Relaxed structures from a DFT study of Au on Ga's site in GaSb (F-43m)

They can include metastable forms and reference structures, such as a clean host or a free molecule. Learned potentials proposed many of the starting structures, and made any amorphous part.

A periodic cell (AuGa26Sb27), relaxed in r2SCAN+rVV10 with forces of up to 0.18 eV/Å left:
54
Lattice="9.157 0 -9.157 0 9.157 -9.157 9.157 9.157 0" pbc="T T T"
Ga 12.192 12.217 -18.268
Ga 15.267 15.267 -18.304
Sb 10.659 10.644 -16.802
Sb 13.727 13.736 -16.783
Sb 16.832 16.734 -16.819
Ga 9.152 6.107 -15.255
Ga 12.194 9.214 -15.272
Ga 9.198 12.219 -15.275
Ga 15.246 12.219 -15.25
Sb 10.693 7.63 -13.747
Sb 7.647 10.682 -13.747
Sb 13.737 10.662 -13.734
Sb 10.692 13.732 -13.745
Sb 16.776 13.739 -13.729
Sb 13.733 16.804 -13.737
Ga 6.101 6.13 -12.21
Ga 12.207 6.12 -12.201
Ga 9.165 9.159 -12.215
Ga 15.278 9.208 -12.196
Ga 12.222 12.217 -12.223
Ga 18.268 12.225 -12.201
Ga 9.173 15.26 -12.21
Sb 10.684 4.556 -10.684
Sb 7.636 7.634 -10.675
Sb 13.755 7.63 -10.687
Sb 16.809 10.648 -10.67
Sb 4.564 10.681 -10.661
Sb 10.688 10.685 -10.687
Sb 7.625 13.723 -10.689
Sb 13.741 13.738 -10.692
Sb 10.646 16.736 -10.647
Au 9.155 0.015 -9.159
Ga 3.052 6.112 -9.16
Ga 9.155 6.095 -9.158
Ga 12.215 9.156 -9.166
Ga 9.159 12.22 -9.153
Ga 15.272 12.22 -9.203
Ga 6.098 9.158 -9.146
Sb 13.751 10.68 -7.651
Sb 7.627 4.555 -7.63
Sb 4.563 7.632 -7.62
Sb 10.675 7.631 -7.637
Sb 7.627 10.685 -7.622
Sb 10.695 13.721 -7.618
Ga 6.146 0.019 -6.145
Ga 3.062 3.047 -6.096
Ga 6.11 6.12 -6.107
Ga 12.21 6.125 -6.106
Ga 9.148 9.155 -6.095
Sb 4.58 4.578 -4.576
Sb 7.627 7.626 -4.558
Sb 10.665 10.683 -4.564
Ga 6.098 3.048 -3.054
Ga 3.012 0.021 -3.012

A periodic cell (AuGa26Sb27, atomic moments summing to 1.1 μB), relaxed in r2SCAN+rVV10:
54
Lattice="9.157 0 -9.157 0 9.157 -9.157 9.157 9.157 0" pbc="T T T"
Ga 12.206 12.187 -18.284
Sb 13.735 13.733 -16.788
Sb 16.768 16.808 -16.781
Sb 10.723 10.634 -16.744
Ga 9.145 6.135 -15.266
Ga 9.189 12.186 -15.264
Ga 15.262 12.214 -15.262
Ga 12.237 9.167 -15.234
Sb 10.688 7.63 -13.73
Sb 7.634 10.688 -13.727
Sb 13.735 10.691 -13.735
Sb 10.681 13.734 -13.734
Sb 16.786 13.732 -13.735
Sb 13.736 16.763 -13.733
Ga 6.114 6.1 -12.198
Ga 12.199 6.092 -12.197
Ga 9.16 9.156 -12.207
Ga 15.231 9.16 -12.241
Ga 12.207 12.214 -12.209
Ga 18.296 12.189 -12.2
Sb 10.677 4.545 -10.671
Sb 7.636 7.629 -10.678
Sb 13.728 7.629 -10.687
Sb 16.744 10.623 -10.731
Sb 4.586 10.687 -10.679
Sb 10.681 10.688 -10.681
Sb 13.735 13.732 -10.684
Sb 7.636 13.761 -10.677
Sb 10.686 16.81 -10.705
Au 9.162 0.062 -9.15
Ga 3.044 6.137 -9.165
Ga 9.158 6.09 -9.155
Ga 6.108 9.156 -9.154
Ga 12.207 9.156 -9.158
Ga 9.157 12.223 -9.156
Ga 15.272 12.188 -9.171
Ga 15.265 6.13 -9.144
Sb 7.643 4.546 -7.635
Sb 4.584 7.629 -7.625
Sb 10.68 7.627 -7.633
Sb 7.632 10.688 -7.632
Sb 13.727 10.686 -7.633
Sb 10.676 13.76 -7.636
Ga 6.092 0.02 -6.087
Ga 3.045 3.072 -6.111
Ga 6.117 6.091 -6.115
Ga 12.205 6.097 -6.109
Ga 9.155 9.156 -6.106
Sb 4.578 4.579 -4.578
Sb 7.627 7.628 -4.584
Sb 10.681 10.686 -4.585
Ga 3.069 0.021 -3.064
Ga 6.115 3.072 -3.042
Ga 9.171 6.128 -3.05

A periodic cell (AuGa26Sb27, charge +2), relaxed in r2SCAN+rVV10 with forces of up to 0.15 eV/Å left:
54
Lattice="9.157 0 -9.157 0 9.157 -9.157 9.157 9.157 0" pbc="T T T"
Sb 13.727 13.716 -16.8
Sb 16.742 16.843 -16.784
Sb 10.739 10.549 -16.729
Ga 9.151 6.172 -15.273
Ga 9.174 12.16 -15.268
Sb 10.686 7.618 -13.712
Sb 7.628 10.675 -13.71
Sb 13.724 10.718 -13.744
Sb 10.671 13.719 -13.739
Sb 16.781 13.717 -13.748
Sb 13.726 16.725 -13.743
Ga 6.11 6.093 -12.2
Ga 9.148 9.149 -12.197
Ga 12.178 12.219 -12.198
Sb 16.709 10.533 -10.765
Sb 10.662 4.503 -10.672
Sb 7.638 7.597 -10.678
Sb 13.686 7.612 -10.702
Sb 4.605 10.673 -10.684
Sb 10.661 10.679 -10.679
Sb 13.725 13.713 -10.688
Sb 7.635 13.771 -10.677
Sb 10.685 16.84 -10.732
Au 9.156 0.067 -9.159
Ga 9.151 6.067 -9.164
Ga 3.035 6.173 -9.154
Ga 15.249 6.16 -9.175
Ga 6.121 9.149 -9.166
Ga 12.178 9.151 -9.165
Ga 9.145 12.235 -9.166
Ga 15.261 12.162 -9.159
Ga 3.044 12.162 -9.149
Sb 10.656 13.773 -7.655
Sb 7.647 4.503 -7.647
Sb 4.608 7.615 -7.629
Sb 10.663 7.599 -7.648
Sb 7.633 10.678 -7.648
Sb 13.689 10.674 -7.64
Ga 6.054 0.062 -6.067
Ga 3.024 3.105 -6.128
Ga 6.112 6.059 -6.13
Ga 12.188 6.092 -6.127
Ga 9.148 9.15 -6.132
Ga 6.113 12.219 -6.134
Ga 3.113 9.13 -6.049
Sb 4.572 4.56 -4.584
Sb 7.609 7.615 -4.621
Sb 10.672 10.676 -4.621
Ga 3.089 0.063 -3.102
Ga 9.142 6.156 -3.068
Ga 6.018 9.123 -3.134
Ga 9.141 12.163 -3.053
Ga 6.116 3.093 -3.042
Ga 3.024 6.06 -3.048

A periodic cell (AuGa26Sb27, charge -2), relaxed in r2SCAN+rVV10 with forces of up to 0.18 eV/Å left:
54
Lattice="9.157 0 -9.157 0 9.157 -9.157 9.157 9.157 0" pbc="T T T"
Ga 12.18 12.176 -18.283
Ga 15.272 15.269 -18.26
Sb 10.647 10.654 -16.823
Sb 13.719 13.712 -16.813
Sb 16.79 16.82 -16.817
Ga 12.172 9.197 -15.298
Ga 9.183 12.171 -15.291
Ga 15.235 12.201 -15.252
Ga 12.19 15.217 -15.275
Ga 18.239 15.276 -15.295
Ga 15.249 18.245 -15.272
Sb 10.664 7.624 -13.773
Sb 7.607 10.672 -13.763
Sb 10.651 13.708 -13.752
Sb 13.722 10.641 -13.748
Sb 16.794 13.717 -13.738
Sb 13.724 16.743 -13.748
Ga 12.194 6.127 -12.209
Ga 9.148 9.153 -12.23
Ga 15.278 9.202 -12.19
Ga 6.107 12.205 -12.203
Ga 12.217 12.202 -12.237
Ga 18.261 12.18 -12.199
Ga 15.257 15.227 -12.216
Ga 9.206 15.267 -12.196
Ga 12.199 18.244 -12.221
Sb 10.682 4.555 -10.698
Sb 7.623 7.618 -10.692
Sb 13.757 7.626 -10.681
Sb 4.548 10.672 -10.702
Sb 10.681 10.679 -10.693
Sb 16.805 10.657 -10.663
Sb 13.732 13.719 -10.679
Sb 7.626 13.76 -10.685
Sb 10.652 16.819 -10.681
Ga 9.151 6.078 -9.162
Ga 6.085 9.153 -9.165
Ga 12.223 9.156 -9.158
Ga 9.153 12.22 -9.161
Ga 15.269 12.183 -9.209
Ga 12.176 15.277 -9.232
Sb 7.615 4.556 -7.631
Sb 4.54 7.625 -7.65
Sb 10.678 7.623 -7.636
Sb 7.623 10.679 -7.632
Sb 13.748 10.687 -7.622
Sb 10.672 13.77 -7.642
Ga 6.105 6.129 -6.119
Ga 9.157 9.155 -6.09
Ga 12.194 12.223 -6.119
Sb 4.577 4.59 -4.58
Sb 7.633 7.627 -4.554
Sb 10.692 10.685 -4.564
Au 9.145 9.151 -0.012

A periodic cell (AuGa26Sb27, charge -1, atomic moments summing to 0.6 μB), relaxed in r2SCAN+rVV10 with forces of up to 0.16 eV/Å left:
54
Lattice="9.157 0 -9.157 0 9.157 -9.157 9.157 9.157 0" pbc="T T T"
Ga 12.19 12.203 -18.263
Ga 15.273 15.268 -18.284
Sb 10.658 10.652 -16.806
Sb 13.726 13.736 -16.791
Sb 16.821 16.766 -16.811
Ga 12.191 9.211 -15.277
Ga 9.204 12.204 -15.277
Ga 18.291 15.266 -15.265
Ga 15.293 18.3 -15.289
Ga 15.246 12.22 -15.248
Sb 10.687 7.631 -13.753
Sb 7.639 10.685 -13.75
Sb 13.734 10.666 -13.736
Sb 10.681 13.735 -13.745
Sb 16.785 13.741 -13.728
Sb 13.733 16.797 -13.737
Ga 6.101 6.118 -12.211
Ga 12.207 6.12 -12.2
Ga 9.164 9.158 -12.218
Ga 15.279 9.211 -12.194
Ga 6.104 12.202 -12.206
Ga 12.222 12.219 -12.224
Ga 18.265 12.211 -12.197
Ga 9.187 15.265 -12.202
Ga 12.179 18.301 -12.18
Sb 10.686 4.558 -10.685
Sb 7.636 7.635 -10.677
Sb 13.761 7.632 -10.683
Sb 4.559 10.683 -10.672
Sb 10.69 10.689 -10.687
Sb 16.809 10.659 -10.667
Sb 7.628 13.739 -10.686
Sb 13.741 13.74 -10.684
Sb 10.655 16.765 -10.656
Au 9.154 0.012 -9.16
Ga 9.156 6.089 -9.157
Ga 12.221 9.157 -9.163
Ga 9.158 12.22 -9.153
Ga 15.275 12.209 -9.207
Ga 12.201 15.268 -9.18
Ga 6.094 9.158 -9.148
Sb 7.627 4.558 -7.627
Sb 4.558 7.631 -7.625
Sb 10.678 7.633 -7.636
Sb 7.625 10.688 -7.622
Sb 13.757 10.683 -7.64
Sb 10.693 13.737 -7.621
Ga 3.058 3.042 -6.101
Ga 6.112 6.119 -6.108
Ga 12.211 6.111 -6.104
Ga 9.152 9.156 -6.092
Sb 4.58 4.58 -4.576
Sb 7.63 7.631 -4.554
Sb 10.674 10.685 -4.559

A periodic cell (AuGa26Sb27, charge +1, atomic moments summing to 0.5 μB), relaxed in r2SCAN+rVV10:
54
Lattice="9.157 0 -9.157 0 9.157 -9.157 9.157 9.157 0" pbc="T T T"
Ga 12.209 12.204 -18.282
Sb 13.733 13.737 -16.778
Sb 16.781 16.781 -16.779
Sb 10.719 10.629 -16.742
Ga 9.167 6.136 -15.252
Ga 9.192 12.206 -15.257
Ga 15.265 12.223 -15.261
Ga 12.24 9.178 -15.229
Sb 10.698 7.632 -13.723
Sb 7.647 10.692 -13.718
Sb 13.737 10.696 -13.732
Sb 10.692 13.738 -13.734
Sb 16.781 13.735 -13.73
Sb 13.739 16.781 -13.731
Ga 6.113 6.122 -12.197
Ga 12.206 6.1 -12.194
Ga 9.166 9.161 -12.2
Ga 15.233 9.172 -12.238
Ga 12.209 12.223 -12.205
Ga 18.3 12.207 -12.198
Sb 10.68 4.547 -10.667
Sb 7.641 7.631 -10.672
Sb 13.732 7.631 -10.684
Sb 16.755 10.614 -10.722
Sb 4.593 10.69 -10.664
Sb 10.685 10.689 -10.679
Sb 13.74 13.735 -10.687
Sb 7.639 13.752 -10.674
Sb 10.687 16.782 -10.691
Ga 6.117 3.048 -9.166
Ga 9.16 6.097 -9.152
Ga 15.265 6.132 -9.151
Ga 12.207 9.161 -9.158
Ga 9.16 12.226 -9.152
Au 9.167 0.054 -9.144
Ga 3.055 6.138 -9.14
Ga 6.114 9.16 -9.145
Sb 7.646 4.548 -7.63
Sb 4.59 7.632 -7.615
Sb 10.679 7.63 -7.633
Sb 7.634 10.689 -7.628
Sb 13.733 10.684 -7.637
Sb 10.683 13.745 -7.627
Ga 6.113 0.052 -6.093
Ga 3.055 3.073 -6.101
Ga 6.118 6.099 -6.106
Ga 12.209 6.122 -6.105
Ga 9.155 9.161 -6.104
Sb 4.581 4.577 -4.573
Sb 7.628 7.63 -4.58
Sb 10.677 10.686 -4.581
Ga 9.165 6.131 -3.052
Ga 3.061 0.052 -3.044
Ga 6.115 3.078 -3.04

A periodic cell (AuGa63Sb64), relaxed in r2SCAN+rVV10:
128
Lattice="-12.2093 0 12.2093 0 12.2093 12.2093 -12.2093 12.2093 0" pbc="T T T"
Ga -2.996 0.004 3.002
Ga -9.152 6.098 3.058
Sb -4.575 4.573 4.576
Sb -7.629 7.63 4.581
Sb -10.676 10.686 4.566
Sb -13.712 13.738 4.558
Ga -6.105 0.014 6.106
Ga -12.214 6.107 6.105
Ga -6.104 6.105 6.106
Ga -15.258 9.168 6.102
Ga -9.162 9.164 6.102
Ga -12.202 12.208 6.096
Ga -15.253 15.254 6.095
Sb -7.633 4.573 7.636
Sb -10.683 7.627 7.631
Sb -4.579 7.63 7.631
Sb -13.731 10.687 7.63
Sb -7.626 10.68 7.629
Sb -16.787 13.732 7.633
Sb -10.681 13.735 7.63
Sb -13.736 16.783 7.625
Ga -9.213 0.004 9.212
Ga -15.268 6.12 9.152
Ga -9.165 6.103 9.166
Ga -3.056 6.098 9.155
Ga -18.319 9.169 9.163
Ga -12.21 9.156 9.157
Ga -6.098 9.166 9.165
Ga -15.26 12.206 9.16
Ga -9.152 12.21 9.154
Ga -18.327 15.253 9.169
Ga -12.207 15.263 9.155
Ga -12.201 21.355 9.152
Sb -10.688 4.56 10.689
Sb -13.733 7.631 10.687
Sb -7.629 7.628 10.685
Sb -16.79 10.687 10.69
Sb -10.682 10.682 10.683
Sb -4.558 10.687 10.678
Sb -19.865 13.735 10.709
Sb -13.735 13.736 10.684
Sb -7.628 13.734 10.683
Sb -16.796 16.783 10.684
Sb -10.681 16.788 10.684
Sb -13.742 19.83 10.677
Au -12.209 0.029 12.211
Ga -18.315 6.107 12.206
Ga -12.209 6.1 12.211
Ga -15.263 9.156 12.21
Ga -9.156 9.156 12.211
Ga -18.326 12.207 12.22
Ga -12.209 12.209 12.21
Ga -6.092 12.206 12.202
Ga -15.265 15.263 12.213
Ga -9.153 15.262 12.209
Ga -18.312 18.317 12.214
Ga -12.209 18.322 12.211
Ga -15.258 21.362 12.219
Ga -9.159 21.364 12.204
Ga -21.377 15.277 12.259
Sb -13.73 4.56 13.734
Sb -16.789 7.628 13.736
Sb -10.685 7.632 13.735
Sb -19.86 10.688 13.745
Sb -13.736 10.682 13.738
Sb -7.628 10.687 13.732
Sb -22.898 13.726 13.74
Sb -16.79 13.735 13.738
Sb -10.683 13.736 13.737
Sb -4.554 13.735 13.714
Sb -19.833 16.801 13.746
Sb -13.736 16.788 13.737
Sb -7.623 16.784 13.737
Sb -16.795 19.833 13.74
Sb -10.675 19.831 13.745
Sb -13.692 22.834 13.705
Ga -15.254 6.103 15.255
Ga -9.148 6.121 15.27
Ga -18.32 9.166 15.256
Ga -12.208 9.156 15.264
Ga -6.098 9.17 15.258
Ga -15.265 12.21 15.267
Ga -9.158 12.206 15.261
Ga -21.373 12.26 15.262
Ga -24.368 15.282 15.26
Ga -18.317 15.264 15.27
Ga -12.211 15.262 15.267
Ga -6.091 15.253 15.253
Ga -15.263 18.318 15.266
Ga -12.215 21.357 15.27
Sb -13.735 7.628 16.79
Sb -16.792 10.68 16.792
Sb -10.687 10.687 16.792
Sb -19.828 13.73 16.801
Sb -13.736 13.734 16.792
Sb -7.631 13.732 16.787
Sb -22.881 16.805 16.8
Sb -16.788 16.787 16.791
Sb -10.682 16.784 16.796
Sb -13.738 19.831 16.801
Sb -19.833 19.855 16.794
Sb -16.769 22.901 16.771
Ga -15.256 9.165 18.32
Ga -9.159 9.169 18.319
Ga -18.312 12.219 18.316
Ga -12.217 12.206 18.327
Ga -21.358 15.264 18.312
Ga -15.267 15.264 18.32
Ga -9.165 15.255 18.327
Ga -24.415 18.317 18.316
Ga -18.313 18.321 18.315
Sb -16.796 13.729 19.833
Sb -19.837 16.787 19.84
Sb -13.744 16.804 19.833
Sb -22.887 19.829 19.83
Sb -16.792 19.854 19.838
Sb -13.742 10.685 19.859
Sb -10.706 13.738 19.863
Sb -19.859 22.902 19.86
Ga -15.253 12.259 21.373
Ga -18.308 15.263 21.361
Ga -12.258 15.28 21.372
Ga -21.362 18.318 21.366
Sb -13.729 13.727 22.893
Sb -16.793 16.801 22.886
Sb -19.831 19.835 22.893
Sb -22.937 22.834 22.927
Ga -15.251 15.276 24.373

A periodic cell (AuGa63Sb64, charge -1, atomic moments summing to 0.6 μB), relaxed in r2SCAN+rVV10:
128
Lattice="-12.2093 0 12.2093 0 12.2093 12.2093 -12.2093 12.2093 0" pbc="T T T"
Sb -4.575 4.576 4.577
Sb -7.631 7.634 4.578
Sb -10.681 10.688 4.56
Sb -13.721 13.737 4.557
Ga -6.104 0.002 6.105
Ga -6.104 6.105 6.106
Ga -15.26 9.158 6.104
Ga -9.165 9.167 6.1
Ga -12.206 12.206 6.092
Ga -15.251 15.251 6.096
Sb -7.633 4.576 7.635
Sb -10.683 7.629 7.629
Sb -4.577 7.634 7.633
Sb -13.732 10.686 7.63
Sb -7.625 10.683 7.629
Sb -16.788 13.735 7.631
Sb -10.683 13.734 7.628
Sb -13.735 16.787 7.626
Ga -9.167 6.099 9.168
Ga -18.315 9.158 9.159
Ga -12.21 9.154 9.157
Ga -6.095 9.169 9.169
Ga -15.261 12.206 9.158
Ga -9.152 12.211 9.155
Ga -18.325 15.25 9.168
Ga -12.205 15.262 9.155
Ga -15.258 18.313 9.161
Sb -10.685 4.558 10.688
Sb -13.732 7.629 10.687
Sb -7.628 7.63 10.684
Sb -16.789 10.687 10.687
Sb -10.681 10.684 10.683
Sb -4.552 10.688 10.684
Sb -19.864 13.736 10.698
Sb -13.735 13.737 10.684
Sb -7.624 13.734 10.685
Sb -16.793 16.787 10.684
Sb -10.682 16.791 10.685
Sb -13.738 19.844 10.681
Au -12.209 0.026 12.209
Ga -12.208 6.091 12.21
Ga -15.262 9.154 12.209
Ga -9.155 9.154 12.211
Ga -18.328 12.206 12.214
Ga -12.209 12.208 12.21
Ga -6.087 12.206 12.208
Ga -15.264 15.262 12.213
Ga -9.152 15.261 12.207
Ga -18.314 18.313 12.217
Ga -12.208 18.324 12.211
Ga -15.253 21.366 12.237
Ga -21.377 15.263 12.257
Sb -13.73 4.557 13.733
Sb -16.789 7.629 13.736
Sb -10.685 7.63 13.734
Sb -19.863 10.688 13.738
Sb -13.735 10.684 13.737
Sb -7.627 10.687 13.733
Sb -22.897 13.731 13.736
Sb -16.791 13.734 13.735
Sb -10.682 13.737 13.736
Sb -4.552 13.736 13.724
Sb -19.835 16.797 13.739
Sb -13.734 16.791 13.737
Sb -7.624 16.787 13.736
Sb -16.796 19.834 13.737
Sb -10.679 19.845 13.74
Sb -13.705 22.865 13.714
Ga -15.226 24.4 15.23
Ga -15.25 6.098 15.251
Ga -18.321 9.168 15.252
Ga -12.207 9.154 15.264
Ga -6.102 9.158 15.261
Ga -15.264 12.211 15.267
Ga -9.155 12.206 15.262
Ga -21.377 12.256 15.254
Ga -24.371 15.265 15.255
Ga -18.319 15.262 15.268
Ga -12.211 15.262 15.267
Ga -6.092 15.251 15.252
Ga -21.362 18.317 15.266
Ga -15.265 18.317 15.268
Ga -9.158 18.312 15.26
Ga -12.231 21.364 15.261
Sb -13.735 7.629 16.79
Sb -16.791 10.683 16.792
Sb -10.685 10.687 16.79
Sb -19.832 13.73 16.796
Sb -13.733 13.734 16.794
Sb -7.629 13.735 16.788
Sb -22.889 16.798 16.795
Sb -16.788 16.786 16.79
Sb -10.682 16.788 16.794
Sb -19.839 19.845 16.789
Sb -13.734 19.833 16.799
Sb -16.781 22.894 16.782
Ga -15.251 9.168 18.322
Ga -9.156 9.158 18.316
Ga -18.313 12.222 18.315
Ga -12.21 12.206 18.331
Ga -21.359 15.262 18.309
Ga -15.266 15.263 18.322
Ga -9.166 15.252 18.325
Ga -24.41 18.314 18.314
Ga -18.313 18.316 18.315
Ga -12.217 18.313 18.315
Sb -16.792 13.73 19.835
Sb -19.837 16.786 19.84
Sb -13.736 16.797 19.836
Sb -22.89 19.832 19.831
Sb -16.787 19.844 19.841
Sb -19.845 22.894 19.847
Sb -13.734 10.686 19.864
Sb -10.694 13.737 19.864
Ga -15.248 12.256 21.377
Ga -18.306 15.263 21.362
Ga -12.254 15.265 21.376
Ga -21.36 18.317 21.363
Ga -15.264 18.316 21.364
Ga -24.391 21.363 21.37
Ga -21.398 24.4 21.399
Sb -13.729 13.731 22.895
Sb -16.791 16.796 22.892
Sb -19.83 19.834 22.894
Sb -22.919 22.865 22.916
Ga -15.249 15.262 24.373
Ga -18.313 18.313 24.411
Ga -21.372 21.367 24.395

A periodic cell (AuGa63Sb64, charge +1, atomic moments summing to 0.6 μB), relaxed in r2SCAN+rVV10:
128
Lattice="-12.2093 0 12.2093 0 12.2093 12.2093 -12.2093 12.2093 0" pbc="T T T"
Ga -3.043 0.022 3.047
Ga -6.103 3.061 3.05
Ga -9.158 6.113 3.052
Ga -12.212 9.181 3.054
Sb -4.575 4.577 4.577
Sb -7.629 7.629 4.58
Sb -10.673 10.686 4.585
Sb -13.726 13.739 4.582
Ga -6.104 0.025 6.105
Ga -9.16 3.061 6.106
Ga -3.05 3.064 6.108
Ga -12.21 6.111 6.105
Ga -6.104 6.109 6.106
Ga -15.257 9.167 6.107
Ga -9.156 9.156 6.111
Ga -12.203 12.212 6.108
Ga -6.102 12.212 6.108
Sb -7.632 4.578 7.634
Sb -10.685 7.625 7.636
Sb -4.578 7.63 7.632
Sb -13.731 10.685 7.634
Sb -7.629 10.681 7.632
Sb -16.784 13.735 7.636
Sb -10.679 13.739 7.635
Sb -13.733 16.793 7.634
Ga -9.164 0.022 9.165
Ga -6.103 3.063 9.16
Ga -15.261 6.109 9.159
Ga -9.167 6.096 9.168
Ga -3.049 6.116 9.161
Ga -18.313 9.168 9.164
Ga -12.209 9.157 9.161
Ga -6.106 9.159 9.158
Ga -15.257 12.211 9.162
Ga -9.154 12.212 9.159
Ga -12.207 15.269 9.16
Sb -10.694 4.547 10.694
Sb -13.732 7.627 10.687
Sb -7.634 7.627 10.685
Sb -16.784 10.686 10.688
Sb -10.682 10.683 10.684
Sb -4.578 10.69 10.676
Sb -19.838 13.738 10.693
Sb -13.733 13.739 10.685
Sb -7.631 13.739 10.683
Sb -16.785 16.792 10.686
Sb -10.68 16.793 10.685
Sb -13.732 19.85 10.687
Au -12.21 0.055 12.208
Ga -18.314 6.111 12.211
Ga -12.208 6.099 12.211
Ga -6.102 6.113 12.206
Ga -21.371 9.184 12.209
Ga -15.257 9.157 12.211
Ga -9.158 9.159 12.211
Ga -3.04 9.19 12.211
Ga -18.311 12.212 12.217
Ga -12.208 12.212 12.211
Ga -6.105 12.211 12.206
Ga -21.375 15.248 12.237
Ga -15.259 15.268 12.212
Ga -9.156 15.267 12.211
Ga -12.207 18.328 12.212
Sb -13.724 4.547 13.726
Sb -16.782 7.625 13.734
Sb -10.684 7.63 13.735
Sb -19.836 10.687 13.746
Sb -13.734 10.683 13.737
Sb -7.632 10.685 13.735
Sb -16.784 13.739 13.739
Sb -10.683 13.738 13.736
Sb -4.575 13.737 13.727
Sb -19.837 16.791 13.743
Sb -13.735 16.793 13.738
Sb -7.629 16.791 13.735
Sb -16.785 19.846 13.738
Sb -10.682 19.852 13.739
Sb -13.72 22.9 13.741
Sb -22.859 13.68 13.776
Ga -15.25 6.096 15.252
Ga -9.154 6.115 15.264
Ga -18.309 9.158 15.263
Ga -12.208 9.158 15.262
Ga -6.103 9.17 15.258
Ga -21.328 12.232 15.302
Ga -15.26 12.212 15.265
Ga -9.159 12.211 15.26
Ga -24.389 15.253 15.258
Ga -18.309 15.27 15.266
Ga -12.209 15.268 15.263
Ga -15.257 18.328 15.262
Sb -13.733 7.626 16.785
Sb -16.787 10.682 16.789
Sb -10.684 10.685 16.787
Sb -19.813 13.745 16.816
Sb -13.735 13.739 16.788
Sb -7.633 13.736 16.785
Sb -22.884 16.793 16.794
Sb -16.784 16.795 16.79
Sb -10.683 16.792 16.789
Sb -19.837 19.846 16.791
Sb -13.734 19.843 16.792
Sb -16.785 22.892 16.789
Ga -12.21 6.113 18.317
Ga -15.261 9.159 18.313
Ga -9.159 9.17 18.315
Ga -12.212 12.211 18.314
Ga -21.361 15.271 18.32
Ga -15.26 15.269 18.316
Ga -18.312 18.325 18.316
Sb -13.743 10.689 19.84
Sb -16.81 13.744 19.818
Sb -10.691 13.738 19.842
Sb -19.837 16.796 19.845
Sb -13.736 16.793 19.838
Sb -22.89 19.845 19.841
Sb -16.786 19.845 19.844
Sb -19.839 22.892 19.843
Ga -15.292 12.24 21.335
Ga -12.206 9.186 21.373
Ga -18.312 15.269 21.369
Ga -12.243 15.251 21.373
Ga -21.367 18.328 21.372
Sb -13.76 13.687 22.863
Sb -16.787 16.79 22.892
Sb -19.838 19.844 22.895
Sb -22.892 22.899 22.903
Ga -15.251 15.248 24.387

A periodic cell (AuGa63Sb64, charge -2), relaxed in r2SCAN+rVV10:
128
Lattice="-12.2093 0 12.2093 0 12.2093 12.2093 -12.2093 12.2093 0" pbc="T T T"
Sb -10.689 10.688 4.549
Sb -13.736 13.731 4.549
Sb -4.578 4.577 4.577
Sb -7.634 7.634 4.576
Ga -6.105 6.108 6.105
Ga -9.173 9.172 6.092
Ga -12.212 12.21 6.085
Ga -15.25 15.25 6.094
Sb -7.632 4.577 7.632
Sb -10.68 7.628 7.629
Sb -4.576 7.635 7.634
Sb -13.738 10.681 7.623
Sb -7.631 10.678 7.629
Sb -16.791 13.739 7.628
Sb -10.684 13.735 7.624
Sb -13.74 16.79 7.629
Ga -9.171 6.094 9.17
Ga -12.214 9.152 9.153
Ga -6.094 9.171 9.172
Ga -15.267 12.205 9.153
Ga -9.155 12.212 9.154
Ga -18.326 15.25 9.17
Ga -12.207 15.266 9.153
Ga -15.249 18.327 9.171
Sb -10.687 4.551 10.688
Sb -13.736 7.622 10.683
Sb -7.629 7.628 10.679
Sb -16.796 10.682 10.682
Sb -10.682 10.679 10.681
Sb -4.551 10.687 10.688
Sb -19.869 13.731 10.684
Sb -13.739 13.737 10.681
Sb -7.625 13.734 10.684
Sb -16.79 16.79 10.68
Sb -10.684 16.794 10.683
Sb -13.733 19.87 10.688
Ga -12.211 6.084 12.211
Ga -15.267 9.152 12.206
Ga -9.154 9.152 12.213
Ga -18.336 12.21 12.209
Ga -12.21 12.21 12.21
Ga -6.087 12.209 12.211
Au -0.004 12.205 12.208
Ga -15.267 15.265 12.213
Ga -9.154 15.266 12.206
Ga -18.315 18.314 12.219
Ga -12.211 18.334 12.209
Ga -21.382 15.245 12.259
Ga -15.249 21.381 12.262
Sb -13.734 4.549 13.733
Sb -16.791 7.628 13.739
Sb -10.683 7.623 13.737
Sb -19.87 10.688 13.732
Sb -13.738 10.68 13.737
Sb -7.625 10.681 13.737
Sb -22.908 13.717 13.718
Sb -16.795 13.734 13.735
Sb -10.681 13.737 13.738
Sb -4.552 13.73 13.734
Sb -19.834 16.791 13.728
Sb -13.736 16.794 13.736
Sb -7.63 16.791 13.739
Sb -16.793 19.832 13.731
Sb -10.69 19.87 13.731
Sb -13.723 22.905 13.72
Ga -15.25 6.094 15.249
Ga -18.327 9.171 15.247
Ga -21.382 12.262 15.247
Ga -24.37 15.243 15.245
Ga -6.095 15.25 15.249
Ga -9.173 18.329 15.247
Ga -12.263 21.382 15.247
Ga -15.251 24.363 15.249
Ga -12.207 9.152 15.267
Ga -15.266 12.212 15.266
Ga -9.154 12.206 15.267
Ga -18.322 15.265 15.266
Ga -12.214 15.265 15.266
Ga -21.365 18.302 15.266
Ga -15.27 18.317 15.269
Ga -18.309 21.357 15.268
Sb -13.74 7.628 16.79
Sb -16.79 10.679 16.789
Sb -10.683 10.682 16.795
Sb -19.833 13.73 16.795
Sb -13.735 13.734 16.794
Sb -7.628 13.739 16.791
Sb -22.902 16.791 16.794
Sb -16.789 16.784 16.788
Sb -10.68 16.791 16.789
Sb -19.844 19.838 16.786
Sb -13.732 19.833 16.792
Sb -16.796 22.895 16.795
Ga -15.248 9.172 18.326
Ga -18.315 12.217 18.314
Ga -12.209 12.209 18.336
Ga -21.363 15.265 18.307
Ga -15.267 15.264 18.321
Ga -9.171 15.25 18.325
Ga -24.41 18.314 18.315
Ga -18.316 18.312 18.314
Ga -12.22 18.315 18.313
Ga -21.363 21.358 18.322
Ga -15.269 21.358 18.308
Ga -18.316 24.409 18.315
Sb -16.796 13.731 19.833
Sb -19.841 16.784 19.84
Sb -13.73 16.793 19.833
Sb -22.899 19.834 19.838
Sb -16.787 19.837 19.842
Sb -19.835 22.896 19.834
Sb -13.733 10.687 19.87
Sb -10.685 13.732 19.869
Ga -15.249 12.261 21.381
Ga -12.26 15.247 21.382
Ga -18.309 15.265 21.363
Ga -21.361 18.319 21.361
Ga -15.267 18.303 21.364
Ga -24.369 21.383 21.383
Ga -18.322 21.358 21.362
Ga -21.381 24.365 21.379
Sb -13.721 13.72 22.905
Sb -16.795 16.791 22.901
Sb -19.838 19.834 22.898
Sb -22.908 22.908 22.907
Ga -15.247 15.244 24.37
Ga -18.316 18.315 24.409
Ga -21.384 21.384 24.368
